Simulation summary

orthorhombic tantalum molybdenum ruthenium silicide (Ta2MoRu3Si3) in No. 38 by GGA-PBE (remark: doubtful: it includes the strain energy of another functional's geometry) -> energy of formation -0.53 eV/atom
rhombohedral Cd2SbCl in No. 160 by PBE+D3(BJ) -> density of states within about 0.2 eV of the Fermi level 0.186 states/eV per atom
molybdenum rhenium selenide (MoReSe4), 2D sheet, uniaxial strain of +1.6% in the sheet plane, transverse to the shortest primitive vector, no Poisson relaxation by r²SCAN -> work function 4.54 eV
orthorhombic Ca3LaTaAl3O12 in No. 38 by vdW-DF-C09 -> energy of formation -3.41 eV/atom
cubic PbZrO3 in No. 221, pressure: 12 GPa by GGA-PBE -> volume 13.7 Å³/atom; vs experimental value: PbZrO3 (Pbam) at ambient pressure: volume = 14.25 Å³/atom (300 K, diffraction)
tetragonal gallium aluminum phosphide (Ga4AlP5) in No. 119 by r²SCAN -> lowest optical phonon at the zone centre (negative if imaginary) 81.32 cm⁻¹, mean electronic relative permittivity 8.922, long-wavelength refractive index (mean over directions) 2.987
tetragonal SrAgSF in No. 129 by r²SCAN -> lattice constant a 4.070 Å, lattice constant c 9.110 Å, density 5.425 g/cm³, mean distance to the nearest neighbour 2.585 Å; vs experimental value: a = 4.059 Å
hexagonal europium nickel copper phosphide (Eu2Ni9Cu3P7) in No. 174 by PBE+U -> energy of formation -0.57 eV/atom
cubic Ti-Pd-Al compound TiPdAl2 in No. 225, pressure: 4.5 GPa by GGA-PBEsol (remark: doubtful) -> net moment 0.29 μB/atom
monoclinic hafnium titanium vanadium oxide (HfTi2VO8) in No. 6 by HSE -> largest spin moment on one atom 0.784 μB
monoclinic GeSi2N4 in No. 9, (010) in-plane biaxial strain of +1%, no out-of-plane cell relaxation by GFN1-xTB (tight binding) -> energy relative to the unstrained cell 2.879 meV/atom, mean in-plane stress, positive in tension 4.186 GPa
hexagonal Li-Sn compound Li9Sn4 in No. 194, under biaxial strain of -0.8% in the (0001) plane by PET-MAD-S 1.6 (machine-learned potential) -> energy relative to the unstrained cell 0.626 meV/atom, mean in-plane stress, positive in tension -0.671 GPa
trigonal indium aluminum gallium nitride (In3AlGa2N6) in No. 157, -1.5% [0001] uniaxial strain by GGA-PBEsol -> computed band gap 0.66 eV
rhombohedral Co-Al compound CoAl4 in No. 166 by GGA-PBEsol -> density of states within about 0.2 eV of the Fermi level 0.488 states/eV per atom, spin polarisation near the Fermi level -19.13 %, largest spin moment on one atom 0.651 μB
monoclinic LaYCo4Cd4As4 in No. 6 by GGA-PBEsol -> volume 17.7 Å³/atom
trigonal potassium silver fluoride (KAgF2) in No. 164 by DFT-LDA -> mean electron mass 0.53 m_e
rhombohedral Pr-Mn-Ga compound Pr2Mn15Ga2 in No. 166 by GGA-PBE -> energy of formation 0.05 eV/atom
monoclinic tantalum niobium carbide (TaNbC2) in No. 12 by MACE-MPA-0 (machine-learned potential) -> lowest optical phonon at the zone centre (negative if imaginary) 94.22 cm⁻¹
tetragonal hafnium lead germanide (HfPb4Ge5) in No. 82 by GGA-PBEsol -> volume 30.8 Å³/atom
orthorhombic potassium bismuth manganese oxide (KBiMnO4) in No. 33 by PBE+U -> computed gap between filled and empty bands at the mesh's k-points, which can be wider than the band gap (0 if under 0.1 eV) 0.71 eV
half-Heusler GdNiSb by r²SCAN -> largest spin moment on one atom 6.834 μB
Ge9Si in R3m, -1.2% biaxial strain in the (0001) plane by DFT-LDA -> volume 21.5 Å³/atom
wurtzite CdTe, wurtzite-type initial configuration by r²SCAN -> volume 35.3 Å³/atom; vs experimental value: CdTe (F-43m): volume = 34.01 Å³/atom (diffraction)
MoSSe, 2D sheet by GGA-PBE -> computed band gap 1.70 eV
monoclinic zirconium titanium platinum silicide (ZrTi2PtSi4) in No. 6, -1.5% [010] uniaxial strain by GGA-PBE -> density of states within about 0.2 eV of the Fermi level 0.454 states/eV per atom, energy relative to the unstrained cell 1.286 meV/atom, uniaxial stress, positive in tension -1.678 GPa
hexagonal zinc sulfide (ZnS) in No. 194 by GGA-PBEsol -> density 5.047 g/cm³, mean distance to the nearest neighbour 2.521 Å, lattice constant a 3.567 Å, lattice constant c 5.819 Å, shortest distance from Zn to another atom 2.521 Å; vs experimental value: ZnS (phase not stated): density = 3980 kg/m³, or 3.98 g/cm³ (298 K)
tetragonal potassium tin chloride (KSn2Cl5) in No. 140 by GGA-PBE -> volume 29.5 Å³/atom
Zn6S5Se in P3m1, -3% biaxial strain in the (0001) plane, other dimensions held by GGA-PBEsol -> mean electron mass 0.17 m_e
wurtzite InAs in No. 186, under biaxial strain of -0.5% in the (11-20) plane by GFN1-xTB (tight binding) -> volume 28.0 Å³/atom; vs experimental value: unstrained InAs (F-43m): volume = 27.79 Å³/atom (diffraction)
orthorhombic Ag-Cu-Bi compound Ag3Cu3Bi2 in No. 25, (001) in-plane biaxial strain of +3%, no out-of-plane cell relaxation by PET-MAD-S 1.6 (machine-learned potential) -> energy relative to the unstrained cell 14.42 meV/atom, mean in-plane stress, positive in tension 3.583 GPa
orthorhombic scandium indium yttrium nitride (Sc2InYN4) in No. 65 by GGA-PBE -> bulk modulus 176 GPa
Pd by GGA-PBEsol -> elastic constant C44 77.13 GPa, Poisson's ratio (Hill average) 0.382, longitudinal speed of sound in a polycrystal 4.771 km/s, transverse speed of sound in a polycrystal 2.086 km/s, elastic Debye temperature 287.0 K; vs experimental value: C44 = 71.6 GPa (fcc), Poisson's ratio = 0.394 (fcc, 298 K, annealed), longitudinal speed of sound = 4.68 km/s (polycrystal), transverse speed of sound = 1.958 km/s (298 K, quasi-isotropic), Debye temperature = 275 K (fcc, calorimetric, approximate)